DFT results

- SrIrCuZn in R3m, -1.5% strain along [1-100], no Poisson relaxation: mBEEF calculated band-gap energy 0.00 eV
- RbAg2RhF6 in R-3, -0.8% biaxial strain in the (11-20) plane: r2SCANh calculated band-gap energy 3.23 eV
- Ge4SF6 in R3, at 1.5 GPa: rVV10 calculated band-gap energy 2.77 eV
- GaBAs₂ in R3m, +0.5% equibiaxial strain in (10-10): hybrid DFT (HSE06) calculated band-gap energy 1.00 eV
- ordered Ga₀.₅Al₀.₅BN₂ in Cm, -0.8% equibiaxial strain in (100): hybrid DFT (HSE06) calculated band-gap energy 5.25 eV
- ordered In₀.₅Al₀.₅Sb in R3m, +1.5% biaxial (0001) strain at constant perpendicular cell length: PBEsol+D3 calculated band-gap energy 0.18 eV
- CaC₂N₂Se₂ in C2/c: r2SCAN0 calculated band-gap energy 5.08 eV
- Cd2Zn3Te5 in I-4m2, +3.6% shear strain between [100] and [001]: M05 calculated band-gap energy 2.49 eV [lab value: Cd0.4Zn0.6Te (alloy, zincblende, F-43m): optical gap = 1.7 eV (film, direct, thermally evaporated, annealed at 400 C in Ar, UV-VIS-NIR spectroscopy)]
- CaLaCuGa in F-43m: hybrid DFT (HSE06) calculated band-gap energy 0.00 eV
- Si₂CGe in P-4m2: hybrid DFT (HSE06) calculated band-gap energy 0.00 eV
- Mg2Si in Fm-3m, -1.2% uniaxial strain along [001]: r2SCANh calculated band-gap energy 0.69 eV [lab value: unstrained Mg2Si (antifluorite, Fm-3m): band gap = 0.77 eV (0 K, indirect)]
- zinc-blende AlP in F-43m, +3% biaxial strain in the (111) plane, other dimensions held: r2SCAN0 calculated band-gap energy 3.09 eV [lab value: unstrained AlP (F-43m): band gap = 2.4 eV (300 K)]
- ordered Sr₁.₅Ca₀.₅AuSb in P-4m2: DFT (LDA) calculated band-gap energy 0.31 eV
- GaAl₂N₃ in I4/mmm: hybrid DFT (HSE06) calculated band-gap energy 3.99 eV [lab value: GaAl2N3 (alloy, P63mc): band gap = 4.87 eV (film, optical transmittance and reflectance)]
- Cd₂MnS₃ in P6₃mc, +1% equibiaxial strain in (11-20): hybrid DFT (HSE06) (remark: not the ground state) calculated band-gap energy 1.88 eV
- LaMgNi₂Ga₂ in P-3m1, P = 9 GPa: hybrid DFT (HSE06) calculated band-gap energy 0.00 eV
- Cu2ZnSnS3Se in P1: HLE17 calculated band-gap energy 0.67 eV
- In4C2SSe in I-4: AM05 calculated band-gap energy 0.48 eV
- ordered In₀.₈Al₀.₂As₀.₈Sb₀.₂ in R3m, +2.25% shear, axes [1-100] and [11-20]: HISS calculated band-gap energy 0.85 eV
- NiAs-type SnCu in P6₃/mmc, +2.4% biaxial (10-10) strain at constant perpendicular cell length: HSE03 calculated band-gap energy 0.00 eV
- Cs₃Ag₂Br in P4/mmm: DFT (LDA) (remark: doubtful: the gap is so narrow that the bands may be crossed or inverted) calculated band-gap energy 0.12 eV
- KLi₄NBr₂ in R-3m: hybrid DFT (HSE06) calculated band-gap energy 2.13 eV
- 1T-vanadium ditelluride, +2.25% shear, axes [1-100] and [11-20]: r2SCAN+D3(BJ) calculated band-gap energy 0.00 eV
- MoGeO₂ in R-3m, -2% [11-20] uniaxial strain: DFT (LDA) calculated band-gap energy 0.00 eV
- ordered K₀.₇₅Rb₀.₂₅ClF in Amm2: HSE03 calculated band-gap energy 4.30 eV
- Sc2O2Se in P-3m1: AM05+U calculated band-gap energy 0.99 eV
- Al₂NP in Pmc2₁, -4.5% [010] uniaxial strain: DFT (LDA) calculated band-gap energy 0.77 eV
- chalcopyrite silver gallium sulfide: r2SCAN+D3(BJ) calculated band-gap energy 1.53 eV [lab value: band gap = 2.7 eV]
- NbMo₃Se₈ in P-6m2: HSE06+D3(BJ) calculated band-gap energy 0.00 eV
- zinc blende ZnS in F-43m, -2% [001] uniaxial strain: hybrid DFT (HSE06) calculated band-gap energy 3.34 eV [lab value: unstrained ZnS (β, zincblende, F-43m): band gap = 3.84 eV]
- YTi2TaO8 in I-4m2: hybrid DFT (HSE06) calculated band-gap energy 4.31 eV
- CuAu-ordered CuInS2 in P-4m2: HSEsol calculated band-gap energy 1.18 eV [lab value: CuInS2 (I-42d): band gap = 1.53 eV (bulk)]